Computed values

Compound & Space group & System & measured & Functional & Remark & Result \\
\hline
CoZnO2 & P3m1 & - & - & PET-OMat-S (machine-learned potential) & - & lowest q = 0 optical phonon frequency ν_opt (minus sign if imaginary) 44.96 cm-1 \\
AlGa₃O₆ & R3, no. 146 & +0.8% biaxial strain parallel to (101̄0) & Al0.5Ga1.5O3 (alloy, monoclinic beta, C2/m): band gap 5.15 eV (film, XPS energy loss onset) & GGA-PBEsol & - & calculated Eg^dir 3.346 eV \\
Ru₂CoAl₃ & Pmmm, no. 47 & - & - & GGA-PBE & without LO-TO splitting & highest phonon wavenumber at q = 0 (without LO–TO splitting) 376 cm-1 \\
ZrHf₅N₆ & C2/m, no. 12 & - & - & AM05 & - & density of states within about 0.4 eV of the Fermi energy 0.277 states/eV per atom \\
Zr₂CN & P4/mmm, no. 123 & -2.4% biaxial strain parallel to (001) & - & GGA-PBE & - & cell volume per atom 12.1 Å³/atom \\
CdZnNb₂S₇ & C2, no. 5 & - & - & optB88-vdW & - & orientationally averaged effective hole mass (harmonic average) 0.514 m_0 \\
Hf₅CuSn₃ & P6₃/mcm, no. 193 & +2% (0001) biaxial strain, out-of-plane dimension fixed & - & GGA-PBEsol & - & average nearest-neighbor distance ⟨dNN⟩ 2.817 Å; min. Sn–1NN distance 2.962 Å; distance from tin to the furthest atom in its first coordination sphere 3.649 Å \\
EuCuAlF6 & P-31c & - & - & PBE+U & - & a-axis length 5.474 Å; cell length c 10.10 Å \\
Cs2HfWCl6 & P-3m1 & - & - & GGA-PBE & - & calculated Eg^dir 0.627 eV \\
cubic perovskite PbZrO₃ & - & - & - & r²SCAN & - & electron effective mass 0.29 m_0 \\
ScAlN₂ & P3̄m1, no. 164 & - & - & GGA-PBEsol & - & calculated Eg^dir 1.274 eV \\
Al₃GaPAs₃ & Pmm2, no. 25 & - & - & PET-OMAD-S (machine-learned potential) & - & cell volume per atom 22.2 Å³/atom \\
SnWO5 & Pm & -1.5% biaxial strain in the (001) plane & - & SevenNet-0 (machine-learned potential) & - & cell volume per atom 13.9 Å³/atom \\
LaGa₃ & Pm3̄m, no. 221 & - & - & r²SCAN & - & cell volume per atom 22.0 Å³/atom \\
In5P2As3 & Imm2 & +0.75% biaxial strain in the (010) plane & In5P2As3 (alloy, F-43m): band gap 0.79 eV (film, 77 K, photoluminescence) & HSE & - & calculated Eg^dir 0.645 eV \\
La₂Y₂Si₃ & P6̄m2, no. 187 & at 1.5 GPa & - & r²SCAN & - & cell volume per atom 30.8 Å³/atom \\